First-principles data

Q: What does rev-vdW-DF2 give for wurtzite ZnS (space group P6_3mc, hexagonal)?
A: The cell volume per atom is 19.8 Å^3/atom.
In the lab, it shows a volume of 19.81 Å³/atom (diffraction).

Q: What does QSGW give for NaCl-type CaTe (structure relaxed with r2SCAN+rVV10)?
A: The calculated band gap is 3.48 eV.
In the lab, CaTe (Fm-3m) shows an optical gap of 4.1 eV.

Task: estimate the r²SCAN+rVV10 result for alpha-CaB4O7.
Answer: cell parameter a 7.747 angstrom, unit-cell parameter b 9.866 angstrom, cell length c 14.340 angstrom and unit cell parameter beta 121.79 degrees

Task: estimate the PBE0 result for antifluorite K2Se (space group Fm-3m, cubic).
Answer: cell volume per atom 38.1 Å^3/atom
In the lab, it shows a volume of 37.69 Å³/atom (diffraction).

Task: estimate the LDA result for A15 SnV3 (space group Pm-3n, cubic).
Answer: cell volume per atom 14.3 Å^3/atom
Experiment gives it a volume of 15.44 Å³/atom (diffraction).

Q: What does rev-vdW-DF2 give for Co2ZnO4 (space group Fd-3m, cubic)?
A: The ΔH_f is -1.37 eV atom⁻¹.

Q: What does revPBE+D3 give for lorándite TlAsS2?
A: The cell parameter a is 6.026 angstrom, the unit-cell parameter b is 11.240 angstrom, the cell length c is 12.177 angstrom and the unit cell parameter beta is 104.35 degrees.

Task: estimate the rVV10 result for rock-salt NbC (space group Fm-3m, cubic).
Answer: cell volume per atom 11.5 Å^3/atom
Measurements on it find a volume of 11.16 Å³/atom (diffraction).

Q: What does G0W0@r²SCAN, plus r²SCAN's shift by spin-orbit coupling give for KZn4(BO3)3 (space group P2/c) (on the r2SCAN structure)?
A: The calculated E_g^dir is 5.97 eV.

Task: estimate the r²SCAN+D3 result for MgLiPO4 (space group Pnma, orthorhombic).
Answer: cell volume per atom 9.8 Å^3/atom
Experiment gives it a volume of 10.05 Å³/atom (diffraction).

Q: What does revTPSS give for cooperite (PtS)?
A: The cell parameter a is 3.481 angstrom and the cell length c is 6.134 angstrom.
Experimentally, it has a = 3.47, c = 6.11 Å (cooperite, 298 K, X-ray diffraction).

Task: estimate the rVV10 result for Cs2W3O9(TeO3) (space group P63).
Answer: ΔH_f -2.21 eV atom⁻¹